3R-molybdenum disulphide (R3m), sheet, 3-layer by PBE+D3(BJ) -> average nearest-neighbor distance ⟨dNN⟩ 2.401 angstrom, distance between the outermost atomic planes 15.16 angstrom, average interlayer spacing 6.013 angstrom
Ni3Sb4 (C2/m), (001) surface, 15.7 Å film by PET-OMat-S (machine-learned potential) -> surface energy per unit area 0.43 J/m2
SnPbS2 (P4/mmm) by PBEsol -> Debye temperature from elastic wave velocities 253.0 K
HfNiSi2 (Pmn21) by SevenNet-l3i5 (machine-learned potential) -> VRH shear modulus G 33.21 GPa, modulus of elasticity (Hill average) 92.81 GPa
TiSnS3Se (P3m1), Sb substituting for Se, 1 in 4 by r2SCAN (remark: doubtful: it includes the strain energy of another functional's geometry) -> ΔE_sub 1.98 eV
HfO2 (Pca21), (100) surface, 13.2 Å film by PET-MAD-S 1.6 (machine-learned potential) -> surface energy per unit area 1.56 J/m2
NbSnS3Se (P3m1), Ta substituting for Nb, 1 in 4 by rev-vdW-DF2 -> electronic DOS in a window of about ±0.4 eV centered on the Fermi energy 0.391 states/eV per atom
TaReS2Te2 (Imm2) by MACE-MPA-0 (machine-learned potential) -> softest optical mode frequency at q = 0 (negative if unstable) 61.93 1/cm
Ca3GeO (Imma) by PBE+D3(BJ) (remark: doubtful: the gap is so narrow that the bands may be crossed or inverted) -> computed E_gap 0.05 eV [lab value: optical gap = 0.8 eV (from a Tauc plot for a direct gap, at room temperature, by diffuse reflectance, on a pressed powder)]
Ni2B (dinickel boride) (I4/mcm) by PBE+rVV10L -> electronic DOS in a window of about ±0.2 eV centered on the Fermi energy 0.628 states/eV per atom
InTl2GaSe4 (P2/m), (110) surface plane, 10.2 Å slab by PBEsol -> EA 4.85 eV
In2Ga4Al6As3P9 (P1) by PET-OMAD-S (machine-learned potential) -> VRH shear modulus G 38.09 GPa, modulus of elasticity (Hill average) 97.51 GPa, highest Γ-point phonon frequency of the simulation cell 434.6 1/cm, energy of mixing ΔE_mix (reference states: InGa2Al3As6 and InGa2Al3P6, both in space group P1) 3.352 meV atom⁻¹, νH 0.280, Vickers hardness (empirical model) 5.751 GPa